DFT results

r²SCAN predicts that the (110) surface of La2Co3 [Cmce] (8.5 Å film) (remark: doubtful: it includes the strain energy of another functional's geometry) has a surface formation energy of 1.14 J/m².
HSE06@PBE gives a (100)-oriented surface of argutite (germania) (t_film = 11.1 Å) a theoretical minimum direct energy gap of 3.816 eV. Experimentally, bulk GeO2 (rutile, P42/mnm) has a band gap of 4.68 eV (10 K, optical absorption).
RPBE gives a (001)-oriented surface of tetragonal rutile vanadium dioxide (t_film = 5.7 Å) a N(E) within ~0.2 eV of E_F of 0.525 states/eV per atom, a spin polarization near the Fermi level of 99.99 % and a maximum atom-resolved spin moment of 1.165 μ_B.
PET-MAD-S 1.6 (machine-learned potential) predicts that a (110)-oriented surface of gamma-cuprous bromide (t_film = 3.9 Å) has a surface formation energy of 0.14 J/m².
r2SCAN+rVV10 predicts that a (010)-oriented surface of NiCoFe2 [Cm] (t_film = 7.5 Å) has a work function Φ of 4.23 eV.
vdW-DF-cx predicts that chalcopyrite zinc tin phosphide [I-42d] has an average volume per atom of 23.1 Å³ per atom.
PBE+U predicts that Cu2SeSO8 [Amm2] has a theoretical band gap of 0.52 eV.
HSE06@PBE predicts that a (110)-oriented surface of rock-salt lithium iodide (t_film = 6.4 Å) has a theoretical minimum direct energy gap of 4.115 eV. Measurements on bulk LiI (NaCl structure, Fm-3m) find a band gap of 6.1 eV.